First-principles data

According to GFN1-xTB (tight binding), AlGa2In3N6 (Cm) (remark: without LO-TO splitting) has an ω_max(Γ) of 494 cm-1.
According to PET-OMat-S (machine-learned potential), Zr2GeSiS2 (P-4m2) (+1.6% biaxial strain parallel to (001)) (remark: without LO-TO splitting) has an ω_max(Γ) of 301 cm-1.
At the PET-OMAD-S+D3(BJ) (machine-learned potential) level, ordered Ga0.2Al0.8Sb (I-4) (remark: without LO-TO splitting) shows an ω_max(Γ) of 323 cm-1.
According to vdW-DF-cx, wurtzite zinc(II) selenide (P63mc) (+3% biaxial strain parallel to (0001)) (remark: without LO-TO splitting) has an ω_max(Γ) of 216 cm-1. Experimentally, unstrained ZnSe (zinc blende, F-43m) has a highest zone-centre phonon of 205 cm⁻¹ (powder, 300 K, Raman scattering).
At the MACE-MPA-0 (machine-learned potential) level, HfGeTiO6 (Imm2) (remark: without LO-TO splitting) shows an ω_max(Γ) of 649 cm-1.
According to PET-OMat-S (machine-learned potential), a sheet of SnSe (-2% biaxial strain in its plane) (remark: without LO-TO splitting) has an ω_max(Γ) of 190 cm-1.
According to rigid-ion Morse (force field), B4 magnesia (-1.6% uniaxial strain parallel to [1-100]) (remark: without LO-TO splitting) has an ω_max(Γ) of 615 cm-1. As measured, unstrained MgO (rocksalt, Fm-3m) has a highest zone-centre phonon of 396.5 cm⁻¹ (single crystal, 295 K, infrared reflectance).
According to MACE-MPA-0 (machine-learned potential), SnCd2GeO6 (R3) (remark: without LO-TO splitting) has an ω_max(Γ) of 610 cm-1.
At the PET-OMAD-S (machine-learned potential) level, In3GaAsSb3 (Pmm2) (remark: without LO-TO splitting) shows an ω_max(Γ) of 205 cm-1.
At the PET-OMAD-S (machine-learned potential) level, ordered Hg0.5Zn0.5Te (P3m1) (remark: without LO-TO splitting) shows an ω_max(Γ) of 171 cm-1.
According to SevenNet-l3i5 (machine-learned potential), SnSi5 (P3m1) (remark: without LO-TO splitting) has an ω_max(Γ) of 422 cm-1.
According to r²SCAN, AlB2-type YB2 (P6/mmm) (remark: without LO-TO splitting) has an ω_max(Γ) of 606 cm-1.
At the rev-vdW-DF2 level, MoSnS2Se2 (P-6m2) (+1% biaxial strain parallel to (0001)) (remark: without LO-TO splitting) shows an ω_max(Γ) of 346 cm-1.
At the rVV10 level, AlB2N2As (Cm) (remark: without LO-TO splitting) shows an ω_max(Γ) of 1184 cm-1.
According to GGA-PBE, 4H-SiC (P63mc) (+0.8% biaxial strain in the (0001) plane) (remark: without LO-TO splitting) has an ω_max(Γ) of 887 cm-1. When unstrained SiC (3-layer polytype, F-43m) is measured, the highest zone-centre phonon is 795 cm⁻¹ (Raman).
At the GGA-PBEsol level, AlPO4 (aluminium phosphate) (I-4) (remark: without LO-TO splitting) shows an ω_max(Γ) of 1093 cm-1.